DFT results

LDA gives Al5InAs6 (aluminum indium arsenide) (P-31m) (-1% uniaxial strain along [1-100]) a calculated electronic band gap of 0.00 eV.

HSE06 predicts that Sr2CuPdCl8 (Fmmm) (remark: not the ground state) has a calculated electronic band gap of 2.28 eV.

MS1 predicts that LaYO3 (lanthanum yttrium oxide) (P21/m) (on the lattice of LaScO3) has a calculated electronic band gap of 3.68 eV.

MN15 gives Te2Se (R3m) (+1.2% biaxial strain in the (0001) plane) a calculated electronic band gap of 1.64 eV.

HSE06 gives Hg2AgBSe4 (Pmn21) a calculated electronic band gap of 0.95 eV.

r2SCAN0 gives GaS (gallium sulfide) (Pnnm) a calculated electronic band gap of 3.52 eV. Experiment gives GaS (2H beta layered hexagonal, P63/mmc) a band gap of 2.58 eV (300 K, optical absorption).

HSE06 gives intermetallic BaCaPd2Al4 (Amm2) a calculated electronic band gap of 0.00 eV.

r2SCAN predicts that HgGa2SeTe3 (P1) has a calculated electronic band gap of 1.12 eV.

r2SCAN+rVV10 gives Ba4Li3AgP4 (barium lithium silver phosphide) (Imm2) a calculated electronic band gap of 1.03 eV.

HSE06 predicts that Sr2Cu (I4/mcm) has a calculated electronic band gap of 0.00 eV.

HSE06 predicts that intermetallic TaRu4Al3 (P4/mmm) has a calculated electronic band gap of 0.00 eV.

HSE06 predicts that RbKTl2In4Te4 (C2/m) (on the lattice of RbKTl2Au4Te4) has a calculated electronic band gap of 0.25 eV.

r2SCAN gives K2CdSnS4 (potassium cadmium tin sulfide) (I-42m) (at 3 GPa) a calculated electronic band gap of 2.82 eV. As measured, K2CdSnS4 (monoclinic) at ambient pressure has a band gap of 2.2 eV.

HSE06 predicts that AgAcPH (P4/nmm) (+2.4% shear strain between [100] and [001]) has a calculated electronic band gap of 0.52 eV.

HISS predicts that wolframite TaInO4 (+1% uniaxial strain along [010], other dimensions held) has a calculated electronic band gap of 6.16 eV.

PBEsol gives intermetallic MnPtNi4 (Cmmm) (+1.5% uniaxial strain along [100]) a calculated electronic band gap of 0.00 eV.